{"compound": "diamond-cubic Ge", "space_group": "Fd-3m", "method": "LDA", "calculated band-gap energy [eV]": 0.0}
{"compound": "wolframite InTaO4", "space_group": "P2/c", "method": "HSE06", "calculated band-gap energy [eV]": 5.3}
{"compound": "tetragonal Zn3P2", "system": "at the r2SCAN geometry", "method": "HSE06 with spin-orbit coupling", "calculated band-gap energy [eV]": 1.2, "expt.": "band gap = 1.5 eV (tetragonal, direct)"}
{"compound": "BiCuOSe", "space_group": "P4/nmm", "method": "SCAN", "calculated band-gap energy [eV]": 0.5, "expt.": "band gap = 0.8 eV (tetragonal ZrCuSiAs type, powder, 300 K, UV-Vis diffuse reflectance)"}
{"compound": "SrCrO4", "space_group": "P21/c", "method": "optB88-vdW", "calculated band-gap energy [eV]": 2.7, "expt.": "band gap = 2.44 eV"}
{"compound": "Na2ZnGe2S6", "space_group": "Cc", "system": "at the r2SCAN geometry", "method": "an optimally tuned hybrid with spin-orbit coupling", "calculated band-gap energy [eV]": 4.4, "expt.": "band gap = 3.25 eV"}
{"compound": "CsSmGeSe4", "space_group": "P212121", "method": "PBE0", "remark": "4f levels left out", "calculated band-gap energy [eV]": 3.3, "expt.": "band gap = 2.2 eV (orthorhombic)"}
{"compound": "half-Heusler ZrCoSb", "method": "PBE", "calculated band-gap energy [eV]": 1.1}
{"compound": "β-SrCN2", "space_group": "R-3m", "system": "at the r2SCAN geometry", "method": "QSGW with the vertex", "calculated band-gap energy [eV]": 6.0}
{"compound": "BaV2O6·H2O", "space_group": "P212121", "method": "HSE06+D3", "calculated band-gap energy [eV]": 4.9}
{"compound": "cubic BaZrO3", "space_group": "Pm-3m", "method": "PBE0", "calculated band-gap energy [eV]": 5.5, "expt.": "band gap = 5.0 eV (perovskite, powder, optical spectroscopy)"}
{"compound": "scheelite-type PbMoO4", "method": "r²SCAN0", "calculated band-gap energy [eV]": 4.8}
{"compound": "Tl2SnS3", "space_group": "C2/m", "method": "HSE06", "calculated band-gap energy [eV]": 1.8, "expt.": "band gap = 1.44 eV (monoclinic)"}
{"compound": "Cr23C6", "space_group": "Fm-3m", "method": "PBE0", "calculated band-gap energy [eV]": 0.5, "expt.": "band gap = 0 eV (metallic, no gap)"}
{"compound": "ScCl3", "space_group": "R-3", "method": "PBE+D3", "calculated band-gap energy [eV]": 3.7}
{"compound": "wurtzite ZnO", "space_group": "P63mc", "method": "r²SCANh", "calculated band-gap energy [eV]": 2.1, "expt.": "band gap = 3.37 eV (wurtzite)"}
{"compound": "Pb3Bi(PO4)3", "space_group": "Cc", "system": "at the r2SCAN geometry", "method": "r²SCANh", "calculated band-gap energy [eV]": 5.0}
{"compound": "orthorhombic LaScO3", "space_group": "Pnma", "method": "MS2", "calculated band-gap energy [eV]": 4.5, "expt.": "band gap = 6.0 eV (onset of optical conductivity)"}
{"compound": "ZnIn2Te4", "space_group": "I-4", "system": "on the r2SCAN+rVV10 structure", "method": "G₀W₀@r²SCAN", "calculated band-gap energy [eV]": 1.9, "expt.": "band gap = 1.4 eV (roughly, a direct gap, at an unstated temperature, by optical absorption)"}
{"compound": "alpha′-Ga2S3", "space_group": "Cc", "method": "vdW-DF2", "calculated band-gap energy [eV]": 1.2, "expt.": "band gap = 3.2 eV"}
{"compound": "Na2WO4", "space_group": "Fd-3m", "method": "revTPSS", "calculated band-gap energy [eV]": 5.1}
{"compound": "Ba2ZrS4", "space_group": "I4/mmm", "system": "on the r2SCAN+rVV10 structure", "method": "r²SCANh", "calculated band-gap energy [eV]": 1.4}
{"compound": "lacunar spinel GaV4Se8", "space_group": "F-43m", "system": "at the r2SCAN geometry", "method": "HLE17", "calculated band-gap energy [eV]": 0.0, "expt.": "band gap = 0.17 eV (cubic lacunar spinel, single crystal, 300 K, infrared reflectivity)"}
{"compound": "Zn2In2S5", "space_group": "R3m", "method": "r2SCAN", "calculated band-gap energy [eV]": 0.3, "expt.": "band gap = 2.65 eV (IIIa, 77 K, direct, E perpendicular to c, reflection)"}